Relaxed structures from a DFT study of Mn on As's site in As2Te3 (C2/m)

They can include metastable forms and reference structures, such as a clean host or a free molecule. Learned potentials proposed many of the starting structures, and made any amorphous part.

A periodic cell (As19MnTe30, charge -1, atomic moments summing to 4.5 μB), relaxed in r2SCAN+rVV10 with forces of up to 0.11 eV/Å left:
50
Lattice="-0.8559 0 9.9521 7.3066 -10.0542 0.0239 7.3066 10.0542 0.0239" pbc="T T T"
Te 5.448 -2.015 0.319
Te 5.447 2.019 0.321
Te 5.389 -6.086 0.368
Te 5.387 6.086 0.368
Te 12.65 0 0.453
As 10.162 -4.022 1.429
As 2.94 -1.98 1.407
As 10.123 0 1.423
As 2.939 1.977 1.405
As 10.166 4.022 1.43
Te 7.35 0.001 2.643
Te 7.453 -4.11 2.731
Te 7.453 4.109 2.735
Te 7.554 -8.03 2.859
Te 7.555 8.025 2.859
Te 3.747 -4.07 3.4
Te 10.838 -1.988 3.419
Te 3.747 -0.001 3.404
Te 10.842 1.985 3.417
Te 3.745 4.067 3.398
As 8.341 -2.021 4.149
As 8.345 2.018 4.151
As 8.608 -6.057 4.348
As 1.275 -0.002 4.281
As 8.611 6.052 4.349
As 5.197 -2.065 5.63
As 5.188 2.068 5.626
As 5.283 -6.055 5.78
As 12.6 -0.001 5.814
As 5.28 6.055 5.777
Te 10.12 -3.977 6.628
Te 2.77 -2.002 6.621
Te 10.113 -0.002 6.598
Te 2.762 2.002 6.617
Te 10.123 3.975 6.627
Te 6.151 0.003 7.089
Te 6.296 -4 7.197
Te 6.289 3.996 7.194
Te 6.291 -8.065 7.288
Te 6.291 8.06 7.286
Mn 3.649 0.003 8.515
As 3.626 -4.066 8.589
As 10.86 -1.987 8.594
As 10.861 1.984 8.591
As 3.619 4.067 8.591
Te 8.395 -6.054 9.634
Te 8.338 -2.019 9.596
Te 8.338 2.018 9.599
Te 8.401 6.051 9.631
Te 1.104 -0.004 9.715

A periodic cell (As19MnTe30, charge +1, atomic moments summing to 3 μB), relaxed in r2SCAN+rVV10:
50
Lattice="-0.8559 0 9.9521 7.3066 -10.0542 0.0239 7.3066 10.0542 0.0239" pbc="T T T"
Te 5.425 -1.94 0.264
Te 5.433 1.931 0.269
Te 5.395 -6.066 0.366
Te 12.703 -0.015 0.436
Te 5.407 6.051 0.368
As 10.166 -3.978 1.388
As 2.95 -2.015 1.448
As 2.942 2.021 1.426
As 10.142 3.936 1.365
As 10.191 -0.02 1.461
Te 7.383 -0.017 2.642
Te 7.419 -4.06 2.688
Te 7.421 4.046 2.7
Te 7.533 -8.041 2.778
Te 7.536 8.023 2.795
Te 3.743 -4.034 3.443
Te 3.695 -0.002 3.415
Te 3.718 4.024 3.415
Te 10.861 -2.033 3.462
Te 10.859 2.012 3.463
As 8.344 -2.025 4.164
As 1.207 -0.002 4.242
As 8.341 1.999 4.16
As 8.541 -6.074 4.282
As 8.555 6.06 4.3
As 5.09 -2.161 5.542
As 5.161 2.109 5.618
As 5.285 -6.075 5.748
As 12.613 -0.006 5.779
As 5.308 6.05 5.757
Te 10.139 -4.014 6.648
Te 10.155 -0.011 6.635
Te 2.72 -1.951 6.681
Te 2.75 1.932 6.685
Te 10.122 3.99 6.659
Te 6.257 -4.014 7.141
Te 5.941 -0.021 7.132
Te 6.287 4.009 7.186
Te 6.286 -8.063 7.274
Te 6.29 8.05 7.274
Mn 3.613 -0.008 8.464
As 3.598 -4.12 8.567
As 10.924 -1.979 8.582
As 10.934 1.954 8.588
As 3.617 4.103 8.573
Te 8.397 -6.037 9.639
Te 8.395 -1.998 9.623
Te 1.241 -0.013 9.635
Te 8.398 1.966 9.621
Te 8.388 6.017 9.653

A periodic cell (As39MnTe60, atomic moments summing to 3.8 μB), relaxed in r2SCAN+rVV10:
100
Lattice="-14.6132 0 -0.0479 -6.4507 10.0542 -9.9761 -6.4507 -10.0542 -9.9761" pbc="T T T"
Te -14.832 -0.002 -19.616
As -17.364 0.002 -18.549
Te -12.672 -2.008 -17.089
Te -19.99 -0.001 -17.072
Te -12.651 2.026 -17.044
Te -16.438 -2.023 -16.622
Te -23.745 -0.005 -16.641
Te -16.436 2.001 -16.604
As -11.607 -4.027 -15.593
As -18.882 -2.028 -15.596
As -11.566 0.016 -15.551
As -18.88 2.021 -15.587
As -11.545 4.031 -15.526
As -22.427 -2.056 -14.459
As -22.504 2.086 -14.549
As -15.112 -4.034 -14.375
As -15.118 -0.005 -14.361
As -15.123 4.024 -14.386
Te -10.274 2.01 -13.397
Te -10.245 -6.017 -13.318
Te -17.553 -4.021 -13.35
Te -10.187 -1.952 -13.261
Te -17.565 -0.002 -13.338
Te -17.559 4.019 -13.349
Te -10.268 6.058 -13.342
Te -21.365 4.023 -12.958
Te -14.019 -6.03 -12.856
Te -21.307 -4.027 -12.911
Te -14.022 -2.011 -12.851
Te -21.503 0.02 -12.876
Te -14.032 2 -12.854
Te -14.03 6.027 -12.874
Mn -9.278 -0.025 -11.478
As -9.348 -8.037 -11.394
As -16.634 -6.028 -11.402
As -16.617 -2.011 -11.412
As -16.627 2.011 -11.415
As -9.351 4.033 -11.429
As -16.633 6.032 -11.414
As -9.342 8.038 -11.381
As -9.257 -4.032 -11.322
Te -19.181 -1.987 -10.35
Te -11.882 -8.036 -10.307
Te -19.181 -6.024 -10.339
Te -11.829 -4.01 -10.307
Te -11.758 -0.016 -10.347
Te -19.187 2.021 -10.343
Te -11.881 4.002 -10.33
Te -19.18 6.022 -10.347
Te -11.881 8.035 -10.31
Te -8.398 1.954 -9.771
Te -15.67 -8.04 -9.664
Te -15.668 -4.01 -9.667
Te -8.321 -2.02 -9.651
Te -15.655 0.007 -9.667
Te -15.663 4.026 -9.674
Te -8.371 5.998 -9.675
Te -15.671 8.043 -9.667
Te -8.347 -6.053 -9.64
As -18.216 -8.032 -8.597
As -10.901 -6.028 -8.569
As -18.24 -3.969 -8.622
As -10.834 -2.003 -8.578
As -18.194 0.012 -8.593
As -10.892 1.998 -8.613
As -18.21 3.997 -8.619
As -10.908 6.022 -8.576
As -18.228 8.041 -8.611
Te -13.507 -6.024 -7.131
Te -6.213 -4.013 -7.111
Te -13.496 -2.003 -7.128
Te -6.217 0.026 -7.114
Te -13.502 2.008 -7.124
Te -6.217 4.01 -7.114
Te -13.515 6.017 -7.13
Te -17.31 -1.997 -6.673
Te -17.283 2.02 -6.659
Te -17.27 -6.01 -6.639
Te -9.967 -4.026 -6.612
Te -9.948 0.01 -6.635
Te -9.963 4.022 -6.639
Te -17.303 6.042 -6.621
As -12.42 -4.005 -5.611
As -5.152 -2.001 -5.617
As -12.4 0 -5.623
As -5.111 2.019 -5.581
As -12.408 4.008 -5.614
As -15.978 -3.99 -4.427
As -8.671 -2.009 -4.409
As -15.962 0.001 -4.403
As -8.66 2.01 -4.39
As -15.962 4.008 -4.408
Te -11.111 -2.008 -3.378
Te -3.801 0.001 -3.353
Te -11.106 2.014 -3.375
Te -14.882 -2.002 -2.894
Te -7.58 -0.003 -2.878
Te -14.882 2.002 -2.892
As -10.178 -0.002 -1.429
Te -12.727 0.007 -0.352

A periodic cell (As39MnTe60, charge -1, atomic moments summing to 4.5 μB), relaxed in r2SCAN+rVV10:
100
Lattice="-14.6132 0 -0.0479 -6.4507 10.0542 -9.9761 -6.4507 -10.0542 -9.9761" pbc="T T T"
Te -14.82 0.002 -19.664
As -17.357 0.005 -18.603
Te -12.632 -2.006 -17.053
Te -19.968 0.002 -17.142
Te -12.634 2.01 -17.057
Te -16.443 -2.008 -16.653
Te -23.714 0.001 -16.665
Te -16.443 2.012 -16.655
As -18.886 -2.009 -15.629
As -18.885 2.017 -15.631
As -11.548 4.027 -15.557
As -11.54 -4.02 -15.549
As -11.52 0.005 -15.535
As -22.411 -2.035 -14.508
As -22.408 2.037 -14.507
As -15.132 -4.034 -14.432
As -15.09 -0.001 -14.39
As -15.128 4.026 -14.43
Te -10.253 -6.045 -13.375
Te -17.566 -4.011 -13.386
Te -10.205 -1.991 -13.378
Te -17.552 0.001 -13.4
Te -10.201 1.993 -13.378
Te -17.563 4.009 -13.387
Te -10.248 6.041 -13.372
Te -21.321 -4.026 -12.953
Te -21.363 0.001 -12.979
Te -21.318 4.027 -12.951
Te -14.038 -6.029 -12.91
Te -14.031 -2.011 -12.884
Te -14.026 2.009 -12.884
Te -14.037 6.022 -12.909
Mn -9.272 0.002 -11.48
As -9.34 -8.044 -11.427
As -16.653 -6.028 -11.444
As -9.295 -4.011 -11.399
As -16.647 -2.01 -11.448
As -16.645 2.007 -11.446
As -9.297 4.013 -11.397
As -16.65 6.02 -11.442
As -9.342 8.037 -11.425
Te -19.185 -6.038 -10.361
Te -11.852 -4.003 -10.357
Te -19.197 -2.012 -10.381
Te -19.193 2.007 -10.379
Te -11.852 4.001 -10.357
Te -19.183 6.031 -10.36
Te -11.874 -8.031 -10.349
Te -11.869 0 -10.325
Te -11.875 8.028 -10.346
Te -15.677 -8.038 -9.714
Te -8.359 -6.041 -9.693
Te -15.681 -4.016 -9.711
Te -8.359 -2.018 -9.713
Te -15.687 0.001 -9.693
Te -8.358 2.02 -9.709
Te -15.68 4.016 -9.71
Te -8.359 6.044 -9.691
Te -15.676 8.04 -9.714
As -10.887 -1.97 -8.655
As -10.889 1.971 -8.655
As -18.216 -8.035 -8.619
As -10.894 -6.014 -8.603
As -18.23 -3.997 -8.631
As -18.215 -0.001 -8.638
As -18.229 4.001 -8.627
As -10.893 6.021 -8.597
As -18.216 8.037 -8.619
Te -13.507 -6.02 -7.168
Te -13.505 6.025 -7.166
Te -6.212 -4.03 -7.125
Te -13.513 -2.013 -7.147
Te -6.241 0 -7.138
Te -13.514 2.016 -7.149
Te -6.206 4.032 -7.116
Te -17.282 -6.016 -6.683
Te -17.312 -2.005 -6.699
Te -9.966 0 -6.671
Te -17.308 2.002 -6.696
Te -17.275 6.02 -6.682
Te -9.978 -4.024 -6.644
Te -9.978 4.024 -6.641
As -12.419 0.002 -5.659
As -12.427 -4.012 -5.636
As -5.15 -2.01 -5.627
As -5.143 2.01 -5.621
As -12.427 4.015 -5.633
As -15.965 -4.016 -4.459
As -15.966 -0.004 -4.453
As -15.969 4.013 -4.462
As -8.674 -2.017 -4.442
As -8.674 2.007 -4.441
Te -11.116 -2.014 -3.416
Te -3.799 -0.004 -3.397
Te -11.117 2.011 -3.416
Te -14.885 -2.007 -2.937
Te -7.588 -0.005 -2.923
Te -14.886 2.003 -2.942
As -10.193 -0.004 -1.464
Te -12.728 -0.004 -0.373

A periodic cell (As19MnTe30, charge +1, atomic moments summing to 3 μB), relaxed in r2SCAN+rVV10 with forces of up to 0.10 eV/Å left:
50
Lattice="-0.8559 0 9.9521 7.3066 -10.0542 0.0239 7.3066 10.0542 0.0239" pbc="T T T"
Te 5.393 -1.914 0.259
Te 5.399 1.976 0.26
Te 5.375 -6.042 0.384
Te 5.37 6.1 0.383
Te 12.672 0.034 0.482
As 10.112 -3.883 1.373
As 2.901 -2.015 1.415
As 10.129 0.039 1.439
As 2.919 2.065 1.44
As 10.125 3.964 1.388
Te 7.277 0.028 2.529
Te 7.359 -4.025 2.649
Te 7.355 4.076 2.649
Te 7.514 -8.005 2.807
Te 7.503 8.062 2.798
Te 3.685 -4.02 3.394
Te 3.688 0.02 3.393
Te 3.701 4.07 3.424
Te 10.746 -1.972 3.481
Te 10.751 2.035 3.473
As 8.209 -1.955 4.108
As 8.212 2.009 4.108
As 8.509 -6.028 4.291
As 1.208 0.023 4.256
As 8.505 6.081 4.277
As 5.038 2.171 5.534
As 5.089 -2.091 5.589
As 5.373 -6.054 5.806
As 5.35 6.124 5.796
As 12.751 0.032 5.866
Te 10.155 -3.939 6.631
Te 10.245 0.035 6.595
Te 10.174 4.005 6.623
Te 2.671 -1.939 6.684
Te 2.644 1.999 6.678
Te 5.876 0.039 7.105
Te 6.249 4.018 7.147
Te 6.272 -3.962 7.19
Te 6.357 -8.012 7.384
Te 6.356 8.072 7.378
Mn 3.561 0.037 8.457
As 3.583 -4.115 8.568
As 10.936 -1.923 8.593
As 10.93 1.987 8.589
As 3.574 4.181 8.567
Te 8.37 -5.977 9.648
Te 8.382 -1.946 9.579
Te 8.381 2.005 9.575
Te 8.371 6.029 9.629
Te 1.187 0.038 9.655

A periodic cell (As39MnTe60, charge +1, atomic moments summing to 3 μB), relaxed in r2SCAN+rVV10:
100
Lattice="-14.6132 0 -0.0479 -6.4507 10.0542 -9.9761 -6.4507 -10.0542 -9.9761" pbc="T T T"
Te -14.842 0.007 -19.644
As -17.372 0.015 -18.584
Te -12.671 -2.005 -17.141
Te -19.995 0.01 -17.124
Te -12.673 2.021 -17.136
Te -16.461 -2.01 -16.656
Te -23.77 0.003 -16.697
Te -16.459 2.011 -16.652
As -11.611 -4.013 -15.632
As -18.904 -2.004 -15.644
As -11.6 0.011 -15.637
As -18.904 2.034 -15.643
As -11.615 4.036 -15.628
As -22.441 -2.084 -14.523
As -22.464 2.077 -14.533
As -15.108 -4.031 -14.398
As -15.141 -0.005 -14.387
As -15.126 4.02 -14.402
Te -17.539 -4.005 -13.369
Te -17.557 4.015 -13.367
Te -10.242 -6.012 -13.343
Te -10.182 -1.916 -13.297
Te -17.572 0.004 -13.337
Te -10.21 1.935 -13.303
Te -10.247 6.028 -13.339
Te -21.332 -4.025 -12.956
Te -21.342 4.018 -12.969
Te -14.03 -6.035 -12.895
Te -14.039 -2 -12.885
Te -21.524 0.005 -12.871
Te -14.048 1.995 -12.887
Te -14.038 6.021 -12.897
Mn -9.305 0.013 -11.529
As -9.34 -8.041 -11.42
As -16.629 -6.029 -11.446
As -9.307 -4.048 -11.404
As -16.612 -2.01 -11.442
As -16.62 1.996 -11.442
As -9.322 4.038 -11.41
As -16.635 6.013 -11.444
As -9.342 8.028 -11.415
Te -19.171 -6.008 -10.374
Te -11.761 -0.002 -10.385
Te -19.177 6.014 -10.368
Te -11.872 -8.031 -10.34
Te -11.853 -3.998 -10.34
Te -19.168 -1.994 -10.35
Te -19.177 2.014 -10.343
Te -11.857 4.01 -10.343
Te -11.873 8.037 -10.343
Te -8.386 -1.897 -9.779
Te -8.403 1.918 -9.786
Te -15.674 -8.043 -9.717
Te -8.358 -6.017 -9.678
Te -15.659 -4.013 -9.708
Te -15.641 0.004 -9.7
Te -15.664 4.019 -9.714
Te -8.367 6.018 -9.685
Te -15.673 8.041 -9.717
As -18.215 -8.033 -8.656
As -18.199 -3.966 -8.661
As -18.207 3.997 -8.651
As -18.213 8.056 -8.652
As -10.902 -6.02 -8.608
As -10.89 -1.99 -8.61
As -18.167 0.017 -8.611
As -10.903 2.025 -8.612
As -10.904 6.051 -8.602
Te -13.512 -6.014 -7.177
Te -6.221 -3.993 -7.167
Te -13.489 -1.996 -7.156
Te -13.491 2.023 -7.15
Te -13.512 6.038 -7.17
Te -6.201 0.017 -7.135
Te -6.217 4.017 -7.149
Te -9.978 -4.02 -6.668
Te -17.303 -2.007 -6.687
Te -9.965 0.008 -6.656
Te -17.289 2.02 -6.689
Te -9.971 4.022 -6.682
Te -17.307 -6.045 -6.64
Te -17.305 6.061 -6.636
As -12.418 -4.003 -5.65
As -12.41 4.032 -5.653
As -5.136 -1.993 -5.636
As -12.4 0.013 -5.633
As -5.118 2.023 -5.628
As -15.964 -4.004 -4.442
As -8.676 -2.019 -4.431
As -15.938 -0.008 -4.414
As -8.669 2.003 -4.432
As -15.958 3.993 -4.429
Te -11.113 -2.014 -3.403
Te -3.781 0.006 -3.368
Te -11.103 2.027 -3.401
Te -14.883 -2.015 -2.908
Te -7.59 -0.007 -2.922
Te -14.88 2.003 -2.905
As -10.169 -0.011 -1.476
Te -12.719 0.006 -0.39

A periodic cell (As19MnTe30, charge +1, net moment 3 μB), relaxed in HSE06:
50
Lattice="-0.8559 0 9.9521 7.3066 -10.0542 0.0239 7.3066 10.0542 0.0239" pbc="T T T"
Te 5.381 -6.062 0.345
Te 5.427 -1.989 0.302
Te 5.434 1.992 0.313
Te 12.702 -0.016 0.434
Te 5.388 6.047 0.351
As 10.181 -3.97 1.389
As 2.962 -2.018 1.445
As 2.952 2.033 1.424
As 10.164 3.925 1.362
As 10.214 -0.022 1.457
Te 7.415 -0.01 2.62
Te 7.442 -4.054 2.688
Te 7.452 4.047 2.703
Te 7.563 -8.04 2.787
Te 7.574 8.02 2.804
Te 3.744 -4.049 3.445
Te 3.716 -0.001 3.39
Te 3.713 4.037 3.401
Te 10.861 -2.022 3.459
Te 10.865 1.999 3.461
As 8.355 -2.012 4.14
As 8.36 1.993 4.141
As 1.255 -0.003 4.237
As 8.558 -6.068 4.269
As 8.576 6.055 4.296
As 5.027 -2.156 5.521
As 5.105 2.102 5.608
As 5.25 -6.079 5.754
As 12.63 -0.01 5.814
As 5.286 6.05 5.776
Te 2.655 -2.003 6.634
Te 10.177 -0.012 6.647
Te 2.693 1.978 6.645
Te 10.139 -4.001 6.669
Te 10.116 3.974 6.684
Te 6.215 -4.003 7.103
Te 5.911 -0.016 7.088
Te 6.246 3.994 7.168
Te 6.277 -8.052 7.276
Te 6.288 8.038 7.284
Mn 3.593 -0.008 8.468
As 3.594 -4.128 8.575
As 10.926 -1.978 8.585
As 10.936 1.95 8.588
As 3.612 4.107 8.585
Te 8.424 -1.996 9.636
Te 8.426 1.969 9.639
Te 8.423 -6.032 9.657
Te 1.197 -0.021 9.704
Te 8.419 6.011 9.672

A periodic cell (As19MnTe30, net moment 4 μB), relaxed in HSE06:
50
Lattice="-0.8559 0 9.9521 7.3066 -10.0542 0.0239 7.3066 10.0542 0.0239" pbc="T T T"
Te 5.389 1.997 0.24
Te 5.48 -2.051 0.343
Te 5.362 6.026 0.333
Te 5.407 -6.079 0.382
Te 12.712 -0.005 0.464
As 10.146 -3.945 1.397
As 2.937 2.019 1.399
As 10.182 3.931 1.394
As 3.021 -2.06 1.45
As 10.219 -0.001 1.45
Te 7.411 -0.005 2.601
Te 7.493 -4.077 2.736
Te 7.474 4.054 2.701
Te 7.609 -8.035 2.903
Te 7.622 8.034 2.852
Te 10.866 -1.981 3.418
Te 3.796 0 3.394
Te 3.775 4.086 3.431
Te 3.749 -4.083 3.453
Te 10.848 1.985 3.463
As 8.364 -2.001 4.134
As 8.347 1.989 4.14
As 1.35 -0.004 4.306
As 8.595 6.043 4.317
As 8.645 -6.069 4.378
As 4.95 2.135 5.487
As 5.035 -2.089 5.573
As 5.295 -6.049 5.787
As 5.236 6.077 5.758
As 12.698 0.001 5.873
Te 2.565 2.082 6.532
Te 2.643 -2.037 6.641
Te 10.225 0.006 6.635
Te 10.092 -3.927 6.661
Te 10.162 3.974 6.682
Te 6.238 -3.968 7.136
Te 5.846 0.015 7.079
Te 6.163 3.989 7.086
Te 6.326 -8.028 7.326
Te 6.301 8.018 7.319
Mn 3.54 -0.029 8.472
As 3.559 4.112 8.548
As 10.928 -1.967 8.602
As 10.94 1.976 8.588
As 3.673 -4.105 8.655
Te 8.413 -1.984 9.629
Te 8.427 2.009 9.611
Te 8.389 -6.028 9.681
Te 8.462 6.026 9.691
Te 1.152 -0.013 9.763

A periodic cell (As19MnTe30, charge -1, net moment 5 μB), relaxed in HSE06:
50
Lattice="-0.8559 0 9.9521 7.3066 -10.0542 0.0239 7.3066 10.0542 0.0239" pbc="T T T"
Te 5.433 -2.049 0.337
Te 5.432 2.051 0.338
Te 5.373 -6.073 0.351
Te 12.635 0 0.441
Te 5.369 6.072 0.352
As 10.18 -4.017 1.428
As 2.944 -1.981 1.402
As 10.143 0.001 1.41
As 2.944 1.979 1.402
As 10.185 4.016 1.428
Te 7.376 0.001 2.621
Te 7.48 -4.104 2.724
Te 7.481 4.102 2.726
Te 7.588 -8.036 2.87
Te 7.589 8.031 2.869
Te 3.735 -4.088 3.395
Te 10.84 -1.986 3.404
Te 3.764 -0.002 3.389
Te 10.844 1.983 3.403
Te 3.733 4.085 3.394
As 8.353 -2.011 4.126
As 8.357 2.009 4.127
As 8.607 -6.042 4.326
As 1.316 -0.003 4.28
As 8.609 6.037 4.326
As 5.164 -2.069 5.635
As 5.158 2.071 5.631
As 5.268 -6.049 5.787
As 5.265 6.049 5.785
As 12.615 -0.001 5.85
Te 10.122 -3.975 6.646
Te 2.743 -2.046 6.589
Te 10.147 -0.001 6.617
Te 2.737 2.046 6.588
Te 10.126 3.974 6.646
Te 6.119 0.002 7.064
Te 6.262 -4.002 7.185
Te 6.256 4 7.182
Te 6.278 -8.045 7.299
Te 6.278 8.041 7.298
Mn 3.61 0.001 8.509
As 3.615 -4.055 8.602
As 10.859 -1.991 8.598
As 10.86 1.989 8.595
As 3.61 4.057 8.603
Te 8.369 -2.024 9.618
Te 8.369 2.021 9.617
Te 8.418 -6.065 9.658
Te 8.423 6.061 9.656
Te 1.078 -0.003 9.764

A periodic cell (As19MnTe30, charge +4), relaxed in HSE06:
50
Lattice="-0.8559 0 9.9521 7.3066 -10.0542 0.0239 7.3066 10.0542 0.0239" pbc="T T T"
Te 5.465 -1.86 0.25
Te 5.458 1.933 0.232
Te 5.388 6.134 0.315
Te 5.37 -6.121 0.366
Te 12.646 0 0.37
As 10.129 3.921 1.342
As 10.169 -3.956 1.401
As 10.124 -0.041 1.39
As 3.041 2.113 1.432
As 3.034 -2.043 1.485
Te 7.305 -0.026 2.576
Te 7.362 4.03 2.597
Te 7.411 -4.095 2.66
Te 7.57 -8.079 2.814
Te 7.611 8.074 2.753
Te 3.596 -4.065 3.378
Te 10.742 2.076 3.375
Te 10.733 -1.991 3.488
Te 3.74 -0.045 3.513
Te 3.63 3.967 3.461
As 8.209 -2.027 4.124
As 8.221 2.02 4.079
As 8.406 6.002 4.212
As 8.438 -6.058 4.292
As 1.25 -0.011 4.294
As 5.234 -2.031 5.698
As 5.223 2.034 5.701
As 5.325 -6.01 5.785
As 12.701 0.033 5.776
As 5.343 6.057 5.773
Te 10.203 0.067 6.503
Te 10.174 -4.03 6.619
Te 10.15 4.118 6.686
Te 2.857 1.837 6.837
Te 2.868 -1.891 6.866
Te 6.272 -4.008 7.236
Te 6.257 4.028 7.23
Te 6.28 -8.042 7.303
Te 5.985 -0.009 7.284
Te 6.278 8.083 7.303
As 10.925 -1.968 8.525
As 3.67 4.102 8.547
As 3.598 -4.104 8.585
Mn 3.678 -0.043 8.574
As 10.914 1.936 8.558
Te 8.397 -2.054 9.632
Te 8.376 1.946 9.6
Te 8.465 -6.076 9.71
Te 1.414 -0.018 9.689
Te 8.422 6.155 9.677

A periodic cell (As19MnTe30, charge +4, net moment 2 μB), relaxed in HSE06:
50
Lattice="-0.8559 0 9.9521 7.3066 -10.0542 0.0239 7.3066 10.0542 0.0239" pbc="T T T"
Te 5.401 -1.949 0.276
Te 5.446 1.957 0.283
Te 5.36 -6.049 0.388
Te 5.431 6.069 0.384
Te 12.716 0.036 0.492
As 10.098 3.978 1.314
As 10.188 -3.936 1.411
As 2.897 -2.026 1.42
As 10.174 0.007 1.409
As 2.978 2.02 1.532
Te 7.332 -0.012 2.546
Te 7.357 4.008 2.58
Te 7.455 -4.043 2.66
Te 7.624 -8.037 2.816
Te 7.545 8.046 2.77
Te 3.592 -4.191 3.289
Te 3.705 -0.074 3.4
Te 10.743 1.974 3.404
Te 10.764 -1.908 3.525
Te 3.704 4.103 3.493
As 8.231 -1.971 4.131
As 8.228 1.992 4.073
As 8.444 5.993 4.196
As 8.52 -6.019 4.306
As 1.244 -0.036 4.272
As 5.081 2.143 5.577
As 5.174 -2.12 5.662
As 5.402 -6.078 5.84
As 5.356 6.091 5.821
As 12.814 0.016 5.865
Te 2.717 -2.044 6.636
Te 10.305 0.021 6.597
Te 10.207 -3.922 6.722
Te 2.696 1.998 6.671
Te 10.221 3.964 6.67
Te 5.928 -0.006 7.111
Te 6.265 3.983 7.163
Te 6.285 -3.998 7.259
Te 6.368 -8.04 7.391
Te 6.374 8.058 7.368
Mn 3.553 -0.006 8.452
As 3.63 -4.123 8.589
As 10.999 -1.948 8.612
As 10.945 1.969 8.607
As 3.676 4.128 8.641
Te 8.398 1.901 9.524
Te 8.45 -2.033 9.613
Te 8.402 6.032 9.614
Te 8.477 -6.012 9.752
Te 1.16 0.055 9.772

A periodic cell (As19MnTe30, charge +2), relaxed in HSE06:
50
Lattice="-0.8559 0 9.9521 7.3066 -10.0542 0.0239 7.3066 10.0542 0.0239" pbc="T T T"
Te 5.397 -1.909 0.2
Te 5.397 1.901 0.203
Te 5.372 -6.069 0.334
Te 5.376 6.064 0.336
Te 12.674 -0.012 0.431
As 10.16 -3.959 1.383
As 10.14 -0.016 1.377
As 2.979 2.023 1.447
As 10.153 3.939 1.378
As 2.983 -2.036 1.451
Te 7.31 -0.01 2.532
Te 7.406 -4.068 2.636
Te 7.411 4.044 2.646
Te 7.542 -8.069 2.763
Te 7.556 8.038 2.771
Te 3.673 -4.061 3.436
Te 10.751 -2.001 3.44
Te 3.687 -0.012 3.417
Te 10.761 1.972 3.427
Te 3.663 4.028 3.434
As 8.228 -2.002 4.08
As 8.239 1.976 4.082
As 8.486 -6.053 4.227
As 1.204 -0.01 4.242
As 8.5 6.025 4.237
As 5.217 -2.098 5.666
As 5.223 2.075 5.681
As 5.319 -6.072 5.79
As 12.697 -0.005 5.822
As 5.333 6.052 5.792
Te 10.179 -3.992 6.646
Te 10.215 -0.002 6.573
Te 10.168 3.975 6.658
Te 2.847 -1.874 6.777
Te 2.845 1.861 6.785
Te 6.262 -4.032 7.215
Te 6.273 4.016 7.224
Te 6.302 -8.065 7.323
Te 5.934 -0.014 7.254
Te 6.305 8.054 7.323
Mn 3.629 -0.008 8.478
As 3.585 -4.091 8.584
As 10.932 -1.977 8.566
As 10.934 1.96 8.575
As 3.594 4.079 8.584
Te 8.396 -2.033 9.597
Te 8.397 1.995 9.599
Te 8.417 -6.063 9.674
Te 1.356 -0.015 9.665
Te 8.411 6.036 9.677

A periodic cell (As19MnTe30, charge +2, net moment 2 μB), relaxed in HSE06:
50
Lattice="-0.8559 0 9.9521 7.3066 -10.0542 0.0239 7.3066 10.0542 0.0239" pbc="T T T"
Te 5.421 -1.989 0.295
Te 5.426 1.969 0.298
Te 5.373 -6.067 0.358
Te 12.684 -0.013 0.437
Te 5.378 6.053 0.358
As 10.164 -3.95 1.389
As 10.167 -0.01 1.419
As 10.156 3.932 1.385
As 2.945 -2.035 1.46
As 2.946 2.023 1.458
Te 7.357 -0.008 2.529
Te 7.425 -4.061 2.647
Te 7.426 4.041 2.653
Te 7.557 -8.046 2.778
Te 7.558 8.024 2.786
Te 3.692 -4.074 3.421
Te 3.693 -0.009 3.403
Te 3.686 4.052 3.42
Te 10.776 -2.005 3.468
Te 10.781 1.977 3.461
As 8.259 -1.996 4.093
As 8.264 1.973 4.095
As 1.221 -0.009 4.233
As 8.52 -6.054 4.255
As 8.527 6.033 4.261
As 5.125 -2.128 5.6
As 5.143 2.103 5.614
As 5.331 -6.077 5.789
As 12.722 -0.008 5.833
As 5.344 6.055 5.793
Te 2.716 -1.982 6.65
Te 10.242 -0.01 6.605
Te 10.191 -4.001 6.664
Te 2.727 1.966 6.653
Te 10.178 3.976 6.665
Te 5.962 -0.016 7.125
Te 6.26 -4.011 7.178
Te 6.271 3.992 7.189
Te 6.316 -8.056 7.326
Te 6.317 8.041 7.327
Mn 3.603 -0.009 8.478
As 3.597 -4.13 8.584
As 10.936 -1.973 8.583
As 10.94 1.955 8.587
As 3.607 4.113 8.589
Te 8.424 -2 9.604
Te 8.423 1.973 9.605
Te 8.427 -6.033 9.67
Te 1.191 -0.012 9.7
Te 8.42 6.01 9.671

A periodic cell (As19MnTe30, charge -2), relaxed in HSE06:
50
Lattice="-0.8559 0 9.9521 7.3066 -10.0542 0.0239 7.3066 10.0542 0.0239" pbc="T T T"
Te 5.443 1.735 0.05
Te 5.43 -2 0.136
Te 12.604 -0.042 0.339
Te 5.405 6.003 0.279
Te 5.362 -6.06 0.385
As 3.012 -1.98 1.325
As 3.059 1.823 1.28
As 10.271 -4.14 1.382
As 10.114 -0.036 1.384
As 10.198 4.065 1.557
Te 7.634 -8.102 2.784
Te 7.532 -4.131 2.777
Te 7.481 -0.055 2.798
Te 7.528 4.071 2.782
Te 7.58 8.059 2.876
Te 3.822 3.989 3.339
Te 3.774 -4.029 3.424
Te 10.968 -2.043 3.379
Te 3.829 -0.058 3.377
Te 10.963 1.974 3.458
As 8.664 -6.125 4.234
As 8.531 -2.113 4.237
As 1.37 -0.02 4.249
As 8.474 1.999 4.209
As 8.649 6.104 4.334
As 4.923 6.109 5.586
As 12.386 0.071 5.73
As 5.524 2.191 5.664
As 5.109 -5.945 5.758
As 4.804 -1.575 6.34
Te 3.101 1.752 6.6
Te 9.854 -4.061 6.673
Te 9.972 0.004 6.657
Te 9.98 4 6.673
Te 2.291 -2.073 6.857
Te 6.233 4.278 7.076
Te 6.025 8.047 7.116
Te 6.141 -8.023 7.195
Te 6.079 -3.942 7.253
Te 6.42 0.392 7.379
Mn 3.931 -0.269 8.152
As 10.79 -2.015 8.536
As 3.641 3.871 8.488
As 3.55 -4.131 8.626
As 10.816 2.028 8.636
Te 1.559 -0.081 9.409
Te 8.479 -6.171 9.621
Te 8.319 -2.051 9.685
Te 8.345 2.066 9.748
Te 8.366 5.989 9.774
